According to r2SCAN, La7MoO48Rb24Sb16 (space group P-3m1, trigonal) has a formation energy of -2.1 eV per atom.

According to r2SCAN, HfAl intermetallic (space group Pnma, orthorhombic) has a formation energy of -0.4 eV per atom. When HfAl (Cmcm) is measured, the formation enthalpy is -79.79 kJ/mol (direct synthesis calorimetry).

At the r²SCAN+rVV10 level, the calcium tungsten oxide CaWO4 (space group I4_1/a, tetragonal) shows a formation energy of -2.9 eV per atom. As measured, CaWO4 (I41/a) has a formation enthalpy of -392.5 kcal/mol (298 K).

According to r2SCAN, the copper indium selenide CuIn3Se5 (space group Fdd2, orthorhombic) has a formation energy of -0.6 eV per atom.

According to r2SCAN, hexagonal B2Nb has a formation energy of -0.8 eV per atom. Measurements on it find a formation enthalpy of -251.2 kJ/mol, or -0.8678 eV/atom (298 K).

At the r²SCAN+rVV10 level, the potassium cadmium oxide K6CdO4 (space group P6_3mc, hexagonal) shows a formation energy of -1.3 eV per atom.

At the r²SCAN+rVV10 level, YAl (space group Cmcm) shows a formation energy of -0.5 eV per atom.

According to r²SCANh, half-Heusler PdSnZr has a formation energy of -0.9 eV per atom.

At the r²SCAN+rVV10 level, Nd2Ag2InSn intermetallic (space group P3m1, trigonal) shows a formation energy of -0.6 eV per atom.

According to r2SCAN, PtGa15Sn8O32 (space group P1) has a formation energy of -1.7 eV per atom.

According to r2SCAN, ZrNiIr intermetallic (space group Imma, orthorhombic) has a formation energy of -0.7 eV per atom.

According to r²SCAN+rVV10, B2C2Ca (space group I4/mcm, tetragonal) has a formation energy of -0.4 eV per atom.